Q: What does rVV10 give for Sc₂SeTe₂ (R3̄m) ((0001) in-plane biaxial strain of +0.8%)?
A: The theoretical energy band gap is 0.30 eV.

Task: estimate the BEEF-vdW result for Au₃Cu₂ (P3̄m1) (ε_[112̄0] = +3.6%, uniaxial).
Answer: cell volume per atom 17.6 A^3/atom

Task: estimate the HSE06+D3 result for ZrTeSe4 (C2/m) (-1.5% biaxial strain in the (100) plane).
Answer: longest Te–X distance (X = first-shell neighbor) 2.754 angstrom and strain along the (100) plane normal 0.867 %

Task: estimate the DFT-HSE06 result for K2OsBr6 (Fm-3m) (-2% uniaxial strain along [111]).
Answer: net magnetic moment μ 0.22 μ_B/atom

Q: What does DFT-PBEsol give for Sc₂Fe₂CoAl (C2/m) ((100) in-plane biaxial strain of +1%)?
A: The cell volume per atom is 14.3 A^3/atom.

Task: estimate the M08-SO result for pyrochlore Bi2Sn2O7 (Fd-3m) (-2% uniaxial strain along [110]).
Answer: optical absorption threshold at 10 per micron 7.103 eV, 589 nm reflectivity 11.31 %, refractive index at 589 nm 2.014, optical extinction coefficient at a wavelength of 589 nm 0.000, refractive index at 193 nm 2.505 and optical extinction coefficient at a wavelength of 193 nm 0.000

Task: estimate the PET-OMAD-S (machine-learned potential) result for Pb₂CdBi₂ (I4/mmm) (remark: doubtful: the cell is unstable against strain in DFT).
Answer: elastic stiffness coefficient c11 19.45 GPa, elastic stiffness coefficient c12 30.11 GPa, elastic stiffness coefficient c13 30.79 GPa, elastic stiffness coefficient c33 55.90 GPa and elastic stiffness coefficient c44 -16.84 GPa

Q: What does OFR2 give for Fe₇Co (Fm3̄m)?
A: The net magnetic moment μ is 2.51 μ_B/atom.

Task: estimate the DFT-HSE06 result for VCr₇ (P4/mmm) (remark: without LO-TO splitting).
Answer: highest phonon wavenumber at q = 0 (without LO–TO splitting) 386 cm-1

Q: What does PET-MAD-S 1.6 (machine-learned potential) give for InScPt2Ga2 (P-3m1)?
A: The GH is 28.76 GPa, the Young's modulus (Voigt–Reuss–Hill average) is 79.46 GPa, the elastic stiffness coefficient c11 is 196.0 GPa, the elastic stiffness coefficient c12 is 128.5 GPa, the elastic stiffness coefficient c13 is 67.50 GPa and the elastic stiffness coefficient c33 is 132.8 GPa.

Q: What does OFR2 give for CoAu₅ (P4/mmm) ((001) in-plane biaxial strain of +1.5%)?
A: The DOS within ~0.2 eV of EF is 0.408 states/eV per atom, the spin polarization near the Fermi level is -33.96 %, the largest single-site spin moment (m_max) is 1.875 μB, the ΔE vs. the undeformed cell is 2.794 meV/atom and the avg. in-plane stress (+ = tension) is 1.782 GPa.

Task: estimate the DFT-r2SCAN result for La₂Rh₄FeP₃ (P4̄m2).
Answer: DOS within ~0.2 eV of EF 0.531 states/eV per atom, spin polarization near the Fermi level -23.93 %, GH 67.26 GPa, Young's modulus (Voigt–Reuss–Hill average) 176.9 GPa, elastic stiffness coefficient c11 237.8 GPa and elastic stiffness coefficient c12 105.3 GPa

Task: estimate the DFT-PBEsol result for Na₂BeGeAs₂ (P3m1).
Answer: theoretical energy band gap 0.96 eV

Task: estimate the HSE06+D3(BJ) result for PNO₂Br₆ (C2/m).
Answer: theoretical smallest direct gap 1.192 eV

Q: What does DFT-r2SCAN give for Hf₂In₂C (R3̄m)?
A: The DOS within ~0.2 eV of EF is 0.331 states/eV per atom.

Q: What does DFT-r2SCAN give for MoPt₂ (Immm)?
A: The lattice parameter a is 2.757 angstrom, the b lattice parameter is 3.957 angstrom, the c lattice constant is 8.307 angstrom, the volumetric mass density is 17.81 g/cm3, the nearest-neighbor distance averaged over all atoms is 2.728 angstrom and the minimum first-shell distance around Mo is 2.757 angstrom.
As measured, MoPt2 (Immm) has a = 2.748, b = 3.915, c = 8.238 Å (diffraction, on the paper's own axes).

Task: estimate the HSE06+D3 result for CAl₄Cl₆O (R3m) (pressurized to 0.5 GPa).
Answer: theoretical energy band gap 3.37 eV

Task: estimate the PET-OMat-S+D3(BJ) (machine-learned potential) result for Ga2ScB3N6 (P-62m) (remark: doubtful: it relaxed to a cell whose proportions differ from the given one's by over 8%).
Answer: lowest zone-centre optic mode frequency (negative when imaginary) -361.4 cm-1

Q: What does DFT-HSE06 give for BaLaFeO₄ (I4mm)?
A: The largest single-site spin moment (m_max) is 4.179 μB.

Q: What does HSEsol+SOC give for Ti₂Au₂AlTl (P4̄m2)?
A: The lowest zone-centre optic mode frequency (negative when imaginary) is 84.96 cm-1.

Task: estimate the DFT-PBEsol result for Co₂PtPd₈ (C2/m).
Answer: cell volume per atom 14.0 A^3/atom

Q: What does DFT-r2SCAN give for ordered In₀.₆Al₀.₄P (R3̄m)?
A: The DOS within ~0.2 eV of EF is 0.428 states/eV per atom.

Q: What does DFT-PBEsol give for BeCdHgTe₃ (Cm)?
A: The transverse elastic wave velocity in the polycrystal is 1.717 km s⁻¹ and the Debye temperature from elastic constants is 184.8 K.

Q: What does DFT-r2SCAN give for alpha-Sr₂CrO₄ (I4/mmm) (parallel spins)?
A: The net magnetic moment μ is 0.29 μ_B/atom.